Compound	Symmetry	System	Theory	Remark	Result	observed
HfZr5O6	P-62m	-	MACE-MPA-0 (machine-learned potential)	doubtful: it relaxed to a cell whose proportions differ from the given one's by over 8%	cell volume per atom 13.2 Å^3/atom	-
In₃NP₂	Imm2, #44	(010)-oriented surface, 11.9 Å slab	LDA	-	calculated bandgap 0.00 eV	-
Cr₂O₃	Immm, #71	(010)-oriented surface, 3.9 Å slab	HSE06	not the ground state	magnetic moment 1.20 μB/atom	-
RbKHgTe	F4̄3m, #216	Li incorporated on the K sublattice (Li_K), 1-in-8 replacement	PET-OMat-S (machine-learned potential)	-	substitutional energy 0.59 eV	-
chalcopyrite-type CuPN₂	-	Mo incorporated on the P sublattice (Mo_P), 6.25% Mo doping	r2SCAN	-	lattice parameter a 4.462 angstrom; c lattice constant 7.824 angstrom; ⟨dNN⟩ (dopant site, 4-fold coordination) 1.919 angstrom; volumetric strain based on volume per atom 1.763 %	-
Cd10SSe5Te4	P1	As substituting for Te (site 1 of 4), 1 in 8	PBEsol	-	substitutional energy 1.24 eV	-
MgCd₂SSe₂	P3m1, #156	(112̄0)-oriented surface, 9.7 Å slab	HISS+SOC	doubtful: it includes the strain energy of another functional's geometry	specific surface energy 0.71 J m⁻²	-
Cu₂ZnSnSeTe₃	Cm, #8	(010)-oriented surface, 12.7 Å slab	r2SCAN	-	average nearest-neighbour interatomic distance 2.530 angstrom; geometric slab thickness excluding atomic radii 11.47 angstrom; smallest interatomic separation 2.340 angstrom	-
L12 TiPd₃	-	vanadium incorporated on the Ti sublattice, 1-in-8 replacement	PBEsol	doubtful	mean density of states in a window of roughly ±0.4 eV centred on EF 0.552 states/eV per atom; net spin magnetization integrated over the cell 1.845 μ_B	-
Co₂NiAl	I4̄m2, #119	(100)-oriented surface, 9.1 Å slab	mBEEF	-	magnetic moment 0.83 μB/atom	-
AgZn₄	C2/m, #12	(110)-oriented surface, 10.5 Å slab	vdW-DF-cx	-	calculated bandgap 0.00 eV	-
Y3ZnGa2	P-3m1	-	r2SCAN+rVV10	-	mean density of states in a window of roughly ±0.4 eV centred on EF 0.507 states/eV per atom	-
Zr₃Co₂In₃	P31m, #157	neutral Zr antisite on the Co site (Zr_Co), 24-atom simulation cell, with respect to the elemental phases	r2SCAN+rVV10	-	defect formation enthalpy ΔHf 2.38 eV	-
CdZnTe₂	P3m1, #156	neutral Te antisite on the Zn site (Te_Zn), 36-atom host supercell	HSE06	-	average outward displacement of the defect's nearest neighbors 0.296 angstrom; largest atomic shift in the host crystal 0.382 angstrom	-
Sc₂Pt₄AlGe	Amm2, #38	(010)-oriented surface, 8.8 Å slab	optB88-vdW	-	mean density of states in a window of roughly ±0.2 eV centred on EF 0.440 states/eV per atom	-
BaYF₅	C2/c, #15	La incorporated on the Y sublattice (La_Y), 1-in-4 replacement	PBEsol	-	lattice parameter a 4.416 angstrom; b-axis lattice constant 16.22 angstrom; c lattice constant 5.895 angstrom; ⟨dNN⟩ (dopant site, 8-fold coordination) 2.391 angstrom; volumetric strain based on volume per atom 2.541 %	-
CaIrO3-type MgGeO₃	-	Au incorporated on the Ge sublattice (Au_Ge), 1-in-6 replacement	GW (G0W0 from r2SCAN)	-	calculated widest DOS gap near the Fermi level EF 1.491 eV; calculated highest occupied to lowest unoccupied eigenvalue gap 1.491 eV	undoped MgGeO3 (Pbca): optical gap = 5.68 eV (polycrystal, 295 K, diffuse reflectance)
LaNiRhSn2	P4/nmm	(100) surface, 8.8 Å film	r2SCAN	-	average nearest-neighbour interatomic distance 2.662 angstrom; geometric slab thickness excluding atomic radii 7.171 angstrom; smallest interatomic separation 2.493 angstrom	-
USbTe	P4/nmm, #129	(100)-oriented surface, 10.6 Å slab	PBEsol	-	mean density of states in a window of roughly ±0.2 eV centred on EF 2.466 states/eV per atom; electron spin polarization in an energy window around EF 94.24 %; largest local magnetic moment (spin contribution) 2.417 μ_B	-
Ca₅PdAu₄	P4/mmm, #123	(110)-oriented surface, 10.0 Å slab	PBEsol	-	work function φ 2.84 eV	-
LiC₂O₂	C2/m, #12	Si incorporated on the C sublattice (Si_C) (site 2 of 2), 1-in-20 replacement	HSE06	-	calculated widest DOS gap near the Fermi level EF 3.014 eV; calculated highest occupied to lowest unoccupied eigenvalue gap 3.014 eV	-
O9Sc4Sr3	R3, rhombohedral	Hg substituting for Sc (site 2 of 4), 1 out of 8	r2SCAN+D3(BJ)	-	substitutional energy 10.07 eV	-
Sc₄RuCo₃	P4/mmm, #123	Ta incorporated on the Sc sublattice (Ta_Sc) (next to 8 Co), 1-in-16 replacement	PBEsol	-	mean density of states in a window of roughly ±0.4 eV centred on EF 0.561 states/eV per atom; electron spin polarization in an energy window around EF 1.39 %; largest local magnetic moment (spin contribution) 0.280 μ_B	-
Sr₄Cu₂Al₃	C2/m, #12	(010)-oriented surface, 8.0 Å slab	optPBE-vdW	-	mean density of states in a window of roughly ±0.2 eV centred on EF 0.728 states/eV per atom	-